Computed values

compound, space group, case, observed, method, remark, result
Au3In, "Pm-3m, #221", -, -, DFT (PBEsol), -, density 16.35 g/cm³; mean distance to the nearest neighbour 2.938 Å; lattice constant a 4.154 Å; shortest distance from Au to another atom 2.938 Å
HfMoS4, Pm, +2% biaxial strain in the (001) plane, -, PBE+D3(BJ), -, calculated band gap 0.0 eV
NbPF, "Cmmm, #65", -1.2% uniaxial strain along [010], -, vdW-DF, -, density of states within about 0.2 eV of the Fermi level 0.449 states/eV per atom
GeSi2, P-3m1, -2.4% biaxial strain in the (0001) plane, -, hybrid DFT (HSE06), -, calculated smallest direct gap 1.903 eV
K6ZnS4, P63mc, +1.5% uniaxial strain along [11-20], -, DFT (PBE), -, volume 30 Å³/atom
wurtzite MgS, "P6_3mc, #186", -, -, DFT (PBEsol), -, shear modulus (Hill average) 17.77 GPa; Young's modulus (Hill average) 48.33 GPa; Poisson's ratio (Hill average) 0.360; longitudinal speed of sound in a polycrystal 6.257 km/s; transverse speed of sound in a polycrystal 2.926 km/s; elastic Debye temperature 347.1 K
Ru5Rh, Pmm2, -1% biaxial strain in the (001) plane, -, PET-OMat-S (machine-learned potential), -, "energy relative to the unstrained cell 5.287 meV/atom; mean in-plane stress, positive in tension -6.307 GPa"
wurtzite AlSb, -, at 0.5 GPa, "AlSb (F-43m): smallest direct gap = 2.22 eV (single crystal, 300 K, p-type, electroreflectance)", BLYP+SOC, -, calculated smallest direct gap 0.837 eV
ordered ZnS0.5Se0.5, "P3m1, #156", +1% biaxial strain in the (0001) plane, -, SevenNet-l3i5 (machine-learned potential), -, "energy relative to the unstrained cell 1.641 meV/atom; mean in-plane stress, positive in tension 1.178 GPa"
SiO2, "Cmcm, #63", -, SiO2 (P3221): optical gap = 9.65 eV (low-loss EELS onset), HSE06@PBE, -, calculated band gap 7.3 eV
Nd2V2O7, "Fd-3m, #227", -, -, DFT (PBEsol), -, formation energy -3.0 eV/atom
CrNiF4, "Cmmm, #65", -, -, LAK, not the ground state; doubtful: it includes the strain energy of another functional's geometry, formation energy -2.6 eV/atom